Calculated properties

[DFT (PBEsol)] InGaPAs (P3m1) (remark: without LO-TO splitting): highest zone-center phonon = 317 cm⁻¹
[DFT (PBEsol)] CuAu-ordered In₀.₅Ga₀.₅Sb, uniaxial strain ε = -1.2% along [100] (remark: without LO-TO splitting): highest zone-center phonon = 205 cm⁻¹
[WC] rock-salt zirconium nitride, +1.6% (001) biaxial strain (remark: without LO-TO splitting): highest zone-center phonon = 501 cm⁻¹
[PET-MAD-S 1.6 (machine-learned potential)] cubic silver oxide (#224), +1.5% strain along [110], no Poisson relaxation (remark: without LO-TO splitting): highest zone-center phonon = 533 cm⁻¹; vs lab value: unstrained Ag2O (Pn-3m): highest zone-centre phonon 540 cm⁻¹ (powder, 300 K, far-infrared absorption)
[DFT (PBEsol)] ordered Sc₀.₅In₀.₅N (#12), shear strain of +1.5% between the [001] and [010] directions (remark: without LO-TO splitting): highest zone-center phonon = 583 cm⁻¹
[PET-OMAD-S (machine-learned potential)] ordered Cs₀.₅Na₀.₅Cl₀.₅I₀.₅ (#160) (remark: without LO-TO splitting): highest zone-center phonon = 140 cm⁻¹
[MACE-MPA-0 (machine-learned potential)] Mg4As2Se (P-6m2) (remark: without LO-TO splitting): highest zone-center phonon = 422 cm⁻¹
[SevenNet-l3i5 (machine-learned potential)] ordered In₀.₈Al₀.₂N (#160) (remark: without LO-TO splitting): highest zone-center phonon = 721 cm⁻¹
[DFT-LDA] Na₃Cl₂I (#164), +2.4% (0001) biaxial strain (remark: without LO-TO splitting): highest zone-center phonon = 214 cm⁻¹
[DFT (PBE)] TiO2 (P3221), -0.8% biaxial strain in the (0001) plane (remark: without LO-TO splitting): highest zone-center phonon = 958 cm⁻¹; vs lab value: unstrained TiO2 (rutile, P42/mnm): highest zone-centre phonon 826 cm⁻¹ (Raman-active B2g mode)
[SevenNet-l3i5+D3(BJ) (machine-learned potential)] stannite-type silver zinc tin sulfide, shear strain of +3.6% between the [110] and [001] directions (remark: without LO-TO splitting): highest zone-center phonon = 324 cm⁻¹
[DFT (PBEsol)] TiSSe, 2D sheet, strained +3% along both in-plane axes (remark: without LO-TO splitting): highest zone-center phonon = 345 cm⁻¹
[DFT (PBEsol)] ordered Hg₀.₅Zn₀.₅Te (#156) (remark: without LO-TO splitting): highest zone-center phonon = 172 cm⁻¹
[SevenNet-l3i5 (machine-learned potential)] ordered Cd₀.₂₅Zn₀.₇₅O (#38) (remark: without LO-TO splitting): highest zone-center phonon = 542 cm⁻¹
[DFT (PBE)] rock-salt calcium oxide (#225) (remark: without LO-TO splitting): highest zone-center phonon = 259 cm⁻¹; vs lab value: highest zone-centre phonon 295 cm⁻¹ (infrared dielectric response)
[rev-vdW-DF2] GeSn₂C₂ (#160) (remark: without LO-TO splitting): highest zone-center phonon = 680 cm⁻¹
[PET-OMat-S (machine-learned potential)] B2 InLa (remark: without LO-TO splitting): highest zone-center phonon = 94 cm⁻¹
[PET-OMat-S (machine-learned potential)] Si₂CGe (#156), -3.6% strain along [0001], no Poisson relaxation (remark: without LO-TO splitting): highest zone-center phonon = 762 cm⁻¹
[PET-MAD-S 1.6 (machine-learned potential)] L10 TiGa, +2.4% (001) biaxial strain (remark: without LO-TO splitting): highest zone-center phonon = 266 cm⁻¹
[PBE+D3(BJ)] wurtzite mercury sulfide (remark: without LO-TO splitting): highest zone-center phonon = 281 cm⁻¹; vs lab value: HgS (cinnabar, P3121): highest zone-centre phonon 347.6 cm⁻¹ (powder, Raman spectroscopy)
[EAM (force field)] Pt₃Fe (#221), in the Ni₃Fe lattice (remark: without LO-TO splitting): highest zone-center phonon = 305 cm⁻¹
[DFT (PBE)] Ta2WN3 (P-62m) (remark: without LO-TO splitting): highest zone-center phonon = 652 cm⁻¹
[GFN1-xTB (tight binding)] ordered W₀.₅Mo₀.₅S₂ (#187), +1.5% (0001) biaxial strain (remark: doubtful: it relaxed to a cell whose proportions differ from the given one's by over 8%; without LO-TO splitting): highest zone-center phonon = 435 cm⁻¹
[MACE-MPA-0 (machine-learned potential)] Mg2SnGeO6 (R3) (remark: without LO-TO splitting): highest zone-center phonon = 677 cm⁻¹
[DFT (PBE)] MgYAuPb (#216), (001) in-plane biaxial strain of +2%, no out-of-plane cell relaxation (remark: without LO-TO splitting): highest zone-center phonon = 155 cm⁻¹
[MACE-MPA-0 (machine-learned potential)] AuNi3 (Pm-3m) (remark: without LO-TO splitting): highest zone-center phonon = 225 cm⁻¹
[CHGNet 0.3.0 (machine-learned potential)] carbon, 2D sheet, uniaxial strain of +4% in the sheet plane, transverse to the shortest primitive vector, no Poisson relaxation (remark: without LO-TO splitting): highest zone-center phonon = 1135 cm⁻¹
[DFT (PBEsol)] ordered Ga₀.₅Al₀.₅P₀.₅As₀.₅ (#25), +1% (001) biaxial strain (remark: without LO-TO splitting): highest zone-center phonon = 423 cm⁻¹
[DFT (PBEsol)] SnAl₂ (#164), in the GaAl₂ lattice (remark: without LO-TO splitting): highest zone-center phonon = 373 cm⁻¹
[DFT (PBEsol)] Ga (Cmce), -1.5% biaxial strain in the (001) plane (remark: without LO-TO splitting): highest zone-center phonon = 246 cm⁻¹; vs lab value: unstrained Ga (Cmce): highest zone-centre phonon 246 cm⁻¹ (Raman scattering)
[WC] KCdSb (#129), +1% (001) biaxial strain (remark: without LO-TO splitting): highest zone-center phonon = 149 cm⁻¹
[PET-MAD-S 1.6 (machine-learned potential)] TaSnS₄, 2D sheet (remark: without LO-TO splitting): highest zone-center phonon = 327 cm⁻¹